DFT results

Formula  Space group  Functional  Result  experiment
SrZn2Sb2  P-3m1  DFT-r2SCAN  density ρ 5.64 g/cm3; decomposition energy (negative if stable) -41 meV/atom; cohesive energy per atom 2.57 eV/atom; density of states at the Fermi level 0.012 per eV per atom  -
La4Bi3  I-43d  r²SCAN+rVV10  α$_{V}$/3 at 300 K (r2SCAN, full QHA) 10.9 ×10⁻⁶ K⁻¹; fraction of the positive contribution to thermal expansion canceled by modes with negative Grüneisen parameters at 300 K (dispersion-corrected r2SCAN) 0.00 %; isochoric thermal pressure coefficient with all phonon modes fully excited from r2SCAN including dispersion interactions 1.56 MPa/K  -
CuHg2AlS4  I-4  DFT-r2SCAN  absolute ratio of negative- to positive-Grüneisen mode contributions to thermal expansion at 300 K, calculated with r²SCAN 12 %; α$_{V}$/3 at 300 K (r2SCAN, full QHA) 7.9 ×10⁻⁶ K⁻¹  -
Nb$_{2}$SrKO$_{6}$F  Ima2  DFT-r2SCAN  atomic volume 13.9 Å3/atom  Nb2SrKO6F (Immm): volume = 15.00 Å³/atom (298 K, diffraction)